Simulation summary

When the scandium tantalum boride ScTa₂B₄ (space group Immm) is calculated with DFT (PBE), the net magnetic moment μ is 0.00 μ_B/atom. When the manganese hafnium tantalum oxide Mn₂Hf₂Ta₃O₁₃ (space group C2/m) is calculated with DFT (PBE), the ρ is 7.41 g/cm³ and the cohesive energy E_c is 6.94 eV atom⁻¹. We ran r2SCAN meta-GGA on the zirconium manganese platinum antimonide ZrMn₂Pt₃Sb₃ (space group Imm2) and found that its net magnetic moment μ is 1.00 μ_B/atom. We ran r2SCAN+rVV10 on the lithium strontium vanadium oxide LiSrVO₄ (space group P6₃) and found that its formation enthalpy is -2.86 eV atom⁻¹. We ran r2SCAN+rVV10 on chalcopyrite CdSiAs2 (space group I-42d) and found that its formation enthalpy is -0.19 eV atom⁻¹. In experiments on it, the formation enthalpy is -74.5 kJ/mol. When ClHg₃I (space group I4mm) is calculated with r2SCAN meta-GGA, the electronic dielectric permittivity ε_el (r2SCAN meta-GGA) is 5.93. We ran r2SCAN+rVV10 on Ba3(PO4)2 (space group R-3m) and found that its ρ is 5.31 g/cm³, its formation energy ΔE_cp relative to the most competing phases is -163 meV per atom and its cohesive energy E_c is 6.03 eV atom⁻¹. In experiments on it, the density is 5.25 g/cm³. We ran r2SCAN meta-GGA on the yttrium magnesium gallium silicide Y₂Mg₄Ga₂Si (space group Pmc2₁) and found that its volume is 21.5 Å^3/atom. When the sodium nickel palladium fluoride Na₂NiPdF₆ (space group R3) is calculated with r2SCAN meta-GGA, the volume is 12.6 Å^3/atom. When VBeAl₂ intermetallic (space group P4/nmm) is calculated with DFT (PBE), the volume is 13.2 Å^3/atom. We ran DFT (PBE) on YBeBN (space group P4/nmm) and found that its compression modulus is 156 GPa. When the copper aluminum sulfide CuAlS₂ (space group P3m1) is calculated with r2SCAN meta-GGA, the ρ is 3.91 g/cm³ and the cohesive energy E_c is 4.18 eV atom⁻¹. When CuAlS2 (chalcopyrite, I-42d) is measured, the density is 3.47 g/cm³. We ran r2SCAN meta-GGA on Co2SnSe3S (space group Cm) and found that its computed band gap E_g is 1.08 eV. We ran r2SCANh on the lithium scandium niobium oxide LiSc₂NbO₆ (space group R3) and found that its volume is 11.3 Å^3/atom. We ran r2SCAN meta-GGA on FO₄PV₂ (space group I4₁/amd) and found that its net magnetic moment μ is 0.00 μ_B/atom. When the chromium niobium oxide CrNbO₄ (space group Imma) is calculated with HSE06 hybrid DFT, the computed lowest direct bandgap is 3.07 eV and the ρ is 5.46 g/cm³. In experiments on CrNbO4 (alloy, P42/mnm), the band gap is 2.39 eV (UV-vis diffuse reflectance).